DFT results

At the HSE level, cubic TaCo2Al (Fm-3m, #225) ((001) in-plane biaxial strain of -0.75%) shows a net magnetization of 0.50 Bohr magnetons per atom. When unstrained TaCo2Al (Fm-3m) is measured, the saturation moment per atom is 0.375 μB. At the DD-RSH-CAM level, zinc-blende MgSe shows a computed lowest direct bandgap of 4.450 eV. Experiment gives it a band gap of 4.05 eV (zinc blende, 300 K). According to r²SCAN, rhombohedral InGa3AlN5 (R3m, #160) ((0001) in-plane biaxial strain of +0.8%) has a cell volume per atom of 12.1 Å³/atom. At the HSE06+D3(BJ) level, triclinic C2F6O3 (P-1, #2) shows a lowest optical-branch frequency at the BZ center (negative for an imaginary mode) of 23.36 cm⁻¹. According to r²SCAN+rVV10, monoclinic SnSe (P21/m, #11) has a largest normal-mode wavenumber at the simulation cell's Brillouin-zone center of 164.5 cm⁻¹. According to r²SCAN, tetragonal Zr4PtAg (P4/mmm, #123) has a unit-cell parameter a of 3.333 angstrom, a c-axis lattice parameter of 11.17 angstrom, a calculated density of 8.936 g cm⁻³, a mean nearest-neighbour (NN) spacing of 2.952 angstrom and a mean Ag–neighbor distance (12 nearest neighbors) of 3.123 angstrom. At the MACE-MPA-0 (machine-learned potential) level, Cs3AgBr2 (I4/mmm) shows a second-order elastic constant C44 of 1.96 GPa, a polycrystalline Poisson's ratio ν (Hill average) of 0.279, a polycrystalline longitudinal elastic wave velocity v_l of 1.764 km s⁻¹, a polycrystalline transverse sound velocity of 0.977 km s⁻¹ and a Θ_D (elastic) of 86.35 K. According to mBEEF, monoclinic Co3Ni5 (P2/m, #10) (remark: doubtful: it includes the strain energy of another functional's geometry) has a formation enthalpy of -0.03 eV per atom. At the AM05 level, rhombohedral FeCN2 (R-3m, #166) shows a density of states N(E) averaged over approximately E_F ± 0.4 eV of 0.504 states/eV per atom and a maximum spin magnetic moment on a single atom of 3.323 μ_B. At the PET-MAD-S 1.6 (machine-learned potential) level, Cd2HgSe2Te (P3m1) shows a formation enthalpy of -0.55 eV per atom. At the DFT-LDA level, rock-salt SrO (Fm-3m) (-1.6% biaxial strain in the (001) plane) shows an E_strain of 6.935 meV/atom and an avg. in-plane stress (+ = tension) of -4.224 GPa. According to r²SCAN+SOC, orthorhombic Cs4PdPtH4 (Cmmm, #65) has an electron effective mass m* of 0.70 m_e. At the r²SCANh level, monoclinic Ba3SrGe2Se8 (Pm, #6) (remark: doubtful: it includes the strain energy of another functional's geometry) shows a Ba2GeSe4–Sr2GeSe4 mixing energy (P21/m endmembers as reference) of -2.868 meV/atom. According to GGA-PBEsol, orthorhombic Ba4Li3AgAs4 (Imm2, #44) has a cell volume per atom of 26.4 Å³/atom. According to GGA-PBEsol, monoclinic Lu2Sn2O7 (C2/m, #12) has a hole effective mass (harmonic mean over directions) of 2.023 m_e, a polycrystalline shear modulus in the Voigt-Reuss-Hill approximation of 36.75 GPa, a modulus of elasticity (Hill average) of 99.78 GPa, a polycrystalline Poisson's ratio ν (Hill average) of 0.357 and a polycrystalline longitudinal elastic wave velocity v_l of 4.922 km s⁻¹. According to r²SCAN, MgZr3Pt2AgAl2 (Amm2) has a density of states N(E) averaged over approximately E_F ± 0.2 eV of 0.351 states/eV per atom. At the HSE level, RbLi2SbBr6 (R-3) (+0.8% biaxial strain in the (0001) plane) shows a lowest optical-branch frequency at the BZ center (negative for an imaginary mode) of 37.04 cm⁻¹. At the GGA-PBEsol level, rhombohedral La2Rh3Zn (R-3m, #166) shows a formation enthalpy of -0.68 eV per atom. At the optB88-vdW level, cubic Ni7Au (Fm-3m, #225) shows a cell volume per atom of 11.8 Å³/atom. At the HSE level, monoclinic K2Ag2ThS4 (C2/m, #12) shows a cell volume per atom of 25.5 Å³/atom. At the r²SCAN level, tetragonal HfCl4 (I41/amd, #141) shows a calculated density of 4.702 g cm⁻³, a mean nearest-neighbour (NN) spacing of 2.466 angstrom, a unit-cell parameter a of 7.827 angstrom, a c-axis lattice parameter of 7.385 angstrom and a mean Hf–neighbor distance (8 nearest neighbors) of 2.639 angstrom. Experiment gives HfCl4 (P2/c) a density of 3.9 g/cm³. According to HSE, tetragonal MgZnO2 (P-4m2, #115) has a computed lowest direct bandgap of 3.442 eV. In the lab, MgZnO2 (alloy, P63mc) shows a band gap of 4.5 eV (film). At the GGA-PBEsol level, tetragonal Cs2HfCl4Br2 (I4/mmm, #139) shows a Θ_D (elastic) of 123.5 K. According to evGW0@r²SCAN, tetragonal SrC2 (P42/mnm, #136) has a computed lowest direct bandgap of 5.113 eV. According to GGA-PBEsol, TaPt (Pmma) (+2% uniaxial strain along [001]) has a density of states N(E) averaged over approximately E_F ± 0.2 eV of 0.831 states/eV per atom, a mean magnitude of the group velocity on the Fermi surface of 3.844 10⁵ m/s, an E_strain of 6.713 meV/atom and a σ_uniaxial (tensile > 0) of 6.657 GPa. At the HSE level, tetragonal Cs2ZnF5 (P4/mmm, #123) ((001) in-plane biaxial strain of -1%) shows a cell volume per atom of 21.6 Å³/atom. According to r²SCAN, orthorhombic Zr4IrCu (Cmmm, #65) has a density of states N(E) averaged over approximately E_F ± 0.2 eV of 0.498 states/eV per atom. At the MACE-MPA-0 (machine-learned potential) level, LaInS2 (R-3m) shows a formation enthalpy of -1.43 eV per atom. At the r²SCAN-L level, rhombohedral RbBrF2 (R-3m, #166) (at the lattice parameters of KBrF2) (remark: doubtful: a control may not isolate what it is meant to, or may not be quite as described) shows a computed band gap of 2.82 eV. At the GGA-PBEsol level, tetragonal Y3Ir2Zn (P4/mmm, #123) (at the lattice parameters of Y3Ir2Au) (remark: doubtful) shows a λ of 0.288. At the HSE level, hexagonal Au5Se (P-62m, #189) (remark: doubtful: it includes the strain energy of another functional's geometry) shows a formation enthalpy of 0.15 eV per atom. At the r²SCAN level, monoclinic NbV3S10 (Pm, #6) (remark: doubtful: it includes the strain energy of another functional's geometry) shows a V2S5–Nb2S5 mixing energy (P21/m endmembers as reference) of 10.48 meV/atom.